| compound | symmetry | system | method | remark | maximum local spin moment [Bohr magnetons] | experimental value |
|---|---|---|---|---|---|---|
| orthorhombic Cr2OSCl2 | Pmm2 | in the unit cell of Cr2OSBr2 | HSEsol | - | 3.116 | - |
| Mn2SeTe | P2/m | -1.5% uniaxial strain along [001] | PBEsol+U | - | 4.534 | - |
| cubic Zr-Co-Ga compound Zr3Co6Ga2 | Im-3m | - | PBE | - | 0.000 | - |
| LiMnO2 | Fddd | -2.25% biaxial strain in the (001) plane | RPBE | - | 3.358 | LiMnO2 (Pmmn): ordered moment 3.69 μB (for Mn, at 11 K, by neutron diffraction, on a powder) |
| orthorhombic hafnium molybdenum oxide (HfMo3O8) | Immm | - | PBE | doubtful | 1.138 | - |
| palmierite-type strontium orthovanadate | - | - | r2SCAN | - | 0.000 | - |
| nickel phosphorus trisulfide (NiPS3) | - | isolated sheet | PBEsol+U | not the ground state | 1.461 | - |
| spinel MnCr2S4 | Fd-3m | - | PBE | not the ground state; doubtful | 4.080 | ordered moment 4.7 μB (powder, for Mn, 4.2 K, neutron diffraction) |
| monoclinic cesium chromium oxide (Cs6Cr2O7) | P2_1/c | - | PBE+U | - | 1.950 | - |
| orthorhombic chromium niobate (CrNbO4) | Cmcm | - | PBEsol | - | 2.768 | - |
| monoclinic silver titanium chromium oxide (Ag2Ti7Cr2O19) | C2/m | - | r2SCAN | - | 2.450 | - |
| NaFeSn2O6 | C2/c | +1.6% biaxial strain in the (001) plane | optB88-vdW | not the ground state | 4.022 | - |
| tetragonal AlEu3O4F | I4/mcm | - | PBE+U | - | 6.740 | - |
| Ta3V7P6 | P-62m | - | PBE | - | 0.000 | - |
| vanadium diselenide (VSe2) | - | isolated sheet, in-plane εxx = εyy = +0.8% | HSE06 | not the ground state; doubtful | 1.244 | - |
| monoclinic manganese hafnium niobium oxide (MnHfNb2O8) | P2 | - | PBE+U | - | 4.600 | - |
| orthorhombic strontium indium nickel oxide (SrInNiO4) | Pnma | - | PBE+U | - | 2.070 | - |
| tetragonal Ti-Co-Cu compound Ti2CoCu | P4/mmm | (100) biaxial strain, ε = -0.5% | LDA | doubtful | 0.000 | - |
| Ce2NbVO8 | I-4 | - | optB88-vdW | - | 0.729 | - |
| Li2NiW2O8 | P-1 | -1.5% biaxial strain in the (010) plane, other dimensions held | LDA+U | - | 1.765 | unstrained Li2NiW2O8 (triclinic, P-1): ordered moment 1.8 μB (for Ni, 1.5 K, neutron powder diffraction) |
| tetragonal strontium cerium aluminum oxide (SrCeAlO4) | I4mm | - | HSE03 | - | 0.896 | - |
| VCuI2F | C2/m | - | r2SCAN | - | 2.073 | - |
| orthorhombic Nb-Co-Al compound NbCoAl | Amm2 | - | PBE | - | 0.010 | - |
| monoclinic barium nickel aluminum fluoride (BaNiAlF7) | C2/c | - | PBE+U | - | 1.840 | - |